Simulation summary

WC gives Al6MoTi [C2/m, monoclinic] (remark: doubtful: it includes the strain energy of another functional's geometry) a formation energy of -0.37 eV per atom.
When unstrained Ta2O5 (Amm2) is measured, the band gap is 4.0 eV (powder, diffuse reflectance). rev-vdW-DF2 gives Ta2O5 [P-1, triclinic] (using the V2O5 cell parameters) a calculated smallest direct gap of 3.032 eV.
vdW-DF-cx predicts that Co3CuAl4 [Pmmm] (on the lattice of Rh3CuAl4) has a net magnetic moment of 0.12 μB per atom.
r2SCAN+D3(BJ) predicts that Mo2WTaS8 [Cm, monoclinic] (-2.4% (100) biaxial strain) has a density of states within about 0.4 eV of the Fermi level of 0.267 states/eV per atom, an energy relative to the unstrained cell of 19.97 meV/atom and a mean in-plane stress, positive in tension of -7.466 GPa.
WC predicts that BiPbRb [P6_3mc, hexagonal] (+3% (11-20) biaxial strain) (remark: doubtful: the gap is so narrow that the bands may be crossed or inverted) has a calculated smallest direct gap of 0.361 eV.
PET-MAD-S 1.6 (machine-learned potential) predicts that Mo3W4 [R-3m, rhombohedral] (-2.4% (0001) biaxial strain) has a volume of 15.4 Å³ per atom.
r2SCAN predicts that PbGe3C2 [P3m1, trigonal] (-1.5% (11-20) biaxial strain) has a density of states within about 0.2 eV of the Fermi level of 0.100 states/eV per atom, an energy relative to the unstrained cell of 5.487 meV/atom and a mean in-plane stress, positive in tension of -3.187 GPa.
Experiment gives Ta (P-421m) a volume of 18.44 Å³/atom (295 K, diffraction). revTPSS predicts that hcp Ta [P6_3/mmc, hexagonal] has a volume of 18.2 Å³ per atom.
PBEsol predicts that V6Ti2Zr [C2/m, monoclinic] (pressurized to 15 GPa) has a lattice constant a of 9.072 Å, a lattice constant b of 4.234 Å, a lattice constant c of 6.504 Å, a density of 6.770 g/cm³, a mean distance to the nearest neighbour of 2.480 Å and a shortest distance from Ti to its first shell of neighbours of 2.484 Å.
When TiS2 (C6, P-3m1) is measured, the density is 3.27 g/cm³. r2SCAN predicts that cubic TiS2 has a lattice constant a of 9.809 Å, a density of 3.152 g/cm³, a mean distance to the nearest neighbour of 2.428 Å, a shortest distance from S to its first shell of neighbours of 2.428 Å and a longest distance from S to its first shell of neighbours of 2.428 Å.
HSE06 predicts that Al3S2 [R-3m, rhombohedral] has a formation energy of -0.39 eV per atom.
PBEsol+DMFT gives MgMnNi2N [P4/mmm] a calculated band gap of 0.00 eV.
PBEsol gives TiMg2SiN4 [Pm, monoclinic] a volume of 11.5 Å³ per atom.
r2SCANh predicts that Ge4Zn2O4Br3Cl [P1] (at 8 GPa) has a calculated smallest direct gap of 3.026 eV.
LDA predicts that C3H6N8 [P-1, triclinic] (pressurized to 2 GPa) (remark: doubtful) has a mean electron effective mass of 4.23 electron masses.
PBEsol gives In4AgI5 [R-3m, rhombohedral] a volume of 36.2 Å³ per atom.
PET-MAD-S 1.6 (machine-learned potential) predicts that Cd2ZnS2Se [P3m1] (at 6 GPa) has a lowest optical phonon at the zone centre (negative if imaginary) of 19.65 cm⁻¹.
PBEsol gives LiAgBa2Te2F2 [P-4m2, tetragonal] a lowest optical phonon at the zone centre (negative if imaginary) of 52.53 cm⁻¹, a mean electronic relative permittivity of 5.783 and a long-wavelength refractive index (mean over directions) of 2.405.
r2SCAN predicts that InHg2AuS4 [Cm, monoclinic] has a formation energy of -0.29 eV per atom.
LDA gives CaPdO3 [P63/mmc] (at 12 GPa) a mean electron effective mass of 0.77 electron masses.
PBEsol gives HfZnO3 [R-3c, rhombohedral] a lowest optical phonon at the zone centre (negative if imaginary) of -58.07 cm⁻¹.
PBEsol predicts that Hf3ZrO2 [C2/m] has a formation energy of -1.84 eV per atom.
r2SCAN gives ZnPdRuBa2 [Imm2, orthorhombic] a density of 7.176 g/cm³, a mean distance to the nearest neighbour of 2.849 Å and a lattice constant a of 4.374 Å.
PBEsol predicts that RuZrTi2N4 [P-6m2, hexagonal] has a lowest optical phonon at the zone centre (negative if imaginary) of -215.2 cm⁻¹.